Q: What does LDA give for Mg<sub>4</sub>ZnO<sub>5</sub> (R-3m, #166)?
A: The formation energy is -2.59 eV per atom.

Q: What does PET-OMat-S (machine-learned potential) give for La<sub>2</sub>Sn<sub>2</sub>Te (R-3m, #166)?
A: The volume is 32.5 Å³ per atom.

Q: What does PBEsol give for Be2CdHgSe4 (I-4)?
A: The bulk modulus is 64 GPa.

Q: What does rVV10 give for HfAg2Zn (Fm-3m)?
A: The formation energy is -0.01 eV per atom.

Q: What does HSE06 give for Sr<sub>2</sub>MnO<sub>2</sub>F<sub>2</sub> (I4/mmm, #139) (remark: not the ground state; doubtful: the run may have ended in a false, metastable or unconverged electronic or spin state)?
A: The calculated band gap is 1.39 eV.

Task: estimate the HSE03 result for BaCdCO<sub>3</sub>F<sub>2</sub> (P6<sub>3</sub>/m, #176) (with the lattice vectors of BaZnCO<sub>3</sub>F<sub>2</sub>).
Answer: calculated band gap 5.29 eV

Q: What does r2SCAN give for K<sub>2</sub>HSBr (P2<sub>1</sub>/m, #11)?
A: The formation energy is -1.38 eV per atom.

Q: What does PBEsol give for cubic Na<sub>3</sub>PSe<sub>4</sub> (I-43m, #217) (remark: without LO-TO splitting)?
A: The highest zone-center phonon frequency is 402 cm⁻¹.

Task: estimate the PBEsol result for MgScNO (P4/mmm, #123) (at a pressure of 10 GPa).
Answer: volume 10.0 Å³ per atom

Task: estimate the LAK result for GaAlB<sub>2</sub>N<sub>4</sub> (R3m, #160) ((0001) in-plane biaxial strain of -0.5%).
Answer: energy relative to the unstrained cell 1.107 meV/atom and mean in-plane stress, positive in tension -2.942 GPa

Task: estimate the HSE06 result for LiTlI2 (Cmcm) (remark: without LO-TO splitting).
Answer: highest zone-center phonon frequency 301 cm⁻¹

Q: What does r2SCAN give for cubic Hf<sub>3</sub>N<sub>4</sub> (-3% [110] uniaxial strain) (remark: without LO-TO splitting)?
A: The highest zone-center phonon frequency is 713 cm⁻¹.

Q: What does r2SCAN give for AgF<sub>2</sub>H (P6<sub>3</sub>/mmc, #194) (+4.5% shear, axes [1-100] and [0001])?
A: The lowest optical phonon at the zone centre (negative if imaginary) is 17.87 cm⁻¹, the mean electronic relative permittivity is 2.300 and the long-wavelength refractive index (mean over directions) is 1.517.

Q: What does r2SCAN give for Ca2Cd2AsS2Cl (Imm2) (on the lattice of Ca2Mg2AsS2Cl)?
A: The lowest optical phonon at the zone centre (negative if imaginary) is 21.33 cm⁻¹.

Q: What does r2SCAN give for MoPt2-type VPt2 (Immm) (+1% biaxial strain in the (001) plane)?
A: The volume is 14.6 Å³ per atom.
When unstrained VPt2 (Immm) is measured, the volume is 14.39 Å³/atom (diffraction).

Task: estimate the PBEsol result for AlBN<sub>2</sub> (P-4m2, #115) (at a pressure of 6 GPa).
Answer: calculated smallest direct gap 2.990 eV

Q: What does r2SCAN give for RbCdSbBr3Cl3 (P1)?
A: The volume is 35.3 Å³ per atom.

Task: estimate the WC result for K3RbMgAs2 (R3m).
Answer: calculated smallest direct gap 0.506 eV

Task: estimate the TPSS result for F (Cmce, #64) (at a pressure of 2 GPa).
Answer: calculated smallest direct gap 3.435 eV

Task: estimate the PET-OMat-S+D3(BJ) (machine-learned potential) result for CaTe (Pm-3m, #221) (at a pressure of 1.5 GPa).
Answer: enthalpy relative to the NiAs type structure 209.4 meV/atom

Q: What does HSE06 give for TaRuSb (F-43m) (+2.4% uniaxial strain along [001])?
A: The calculated smallest direct gap is 2.588 eV.

Task: estimate the PBEsol result for Ag<sub>2</sub>CuSiTe<sub>4</sub> (I-42m, #121) (remark: without LO-TO splitting).
Answer: highest zone-center phonon frequency 319 cm⁻¹

Q: What does HSE06+D3(BJ) give for HfZr<sub>3</sub>Se<sub>6</sub>Te<sub>2</sub> (P3m1, #156) ((0001) in-plane biaxial strain of -1.5%)?
A: The density of states within about 0.4 eV of the Fermi level is 0.159 states/eV per atom, the energy relative to the unstrained cell is 4.624 meV/atom and the mean in-plane stress, positive in tension is -2.080 GPa.

Task: estimate the PBEsol result for RbCdIrBr<sub>4</sub>Cl<sub>2</sub> (C2, #5) ((100) in-plane biaxial strain of +2.4%).
Answer: lowest optical phonon at the zone centre (negative if imaginary) 27.64 cm⁻¹, mean electronic relative permittivity 3.543 and long-wavelength refractive index (mean over directions) 1.882

Q: What does PBEsol give for CeZn<sub>2</sub>GaAl (Imm2, #44)?
A: The calculated band gap is 0.00 eV.

Q: What does HSE06 give for hexagonal MoP ((11-20) in-plane biaxial strain of -1.5%)?
A: The volume is 13.8 Å³ per atom.
When unstrained MoP (P-6m2) is measured, the volume is 14.35 Å³/atom (diffraction).

Task: estimate the PBEsol result for CaYRh<sub>2</sub> (Fm-3m, #225).
Answer: volume 19.0 Å³ per atom

Task: estimate the PBEsol result for SiC (P4<sub>2</sub>/mnm, #136).
Answer: lowest optical phonon at the zone centre (negative if imaginary) 139.6 cm⁻¹, mean lattice thermal conductivity at 300 K 395.9 W/(m K), lattice thermal conductivity across the c axis at 300 K 335.2 W/(m K), lattice thermal conductivity along the c axis at 300 K 517.4 W/(m K) and mean lattice thermal conductivity at 300 K with a single isotope of each element 432.4 W/(m K)
In experiments on SiC (4H, P63mc), the thermal conductivity is 4.9 W/(cm K) (very high purity, lightly n-type). In experiments on SiC (6H, P63mc), the thermal conductivity is 4.9 W/(cm K) (single crystal, in the basal plane, 300 K, n-type, N impurity 1e17 per cm3, longitudinal heat flow) and the thermal conductivity is 273 W/(m K) (single crystal, along c, 300 K, semi-insulating).

Task: estimate the LDA result for ScIn5N6 (P3m1).
Answer: mean electron effective mass 0.07 electron masses

Q: What does BLYP give for Nb<sub>4</sub>NiRu (P2/m, #10)?
A: The density of states within about 0.4 eV of the Fermi level is 1.119 states/eV per atom.

Task: estimate the PBEsol+SOC result for Mo<sub>3</sub>In (P4/mmm, #123).
Answer: density of states within about 0.2 eV of the Fermi level 0.683 states/eV per atom and mean Fermi velocity 3.085 10⁵ m/s

Task: estimate the B1WC result for TlPO<sub>4</sub> (I-4, #82).
Answer: calculated smallest direct gap 4.374 eV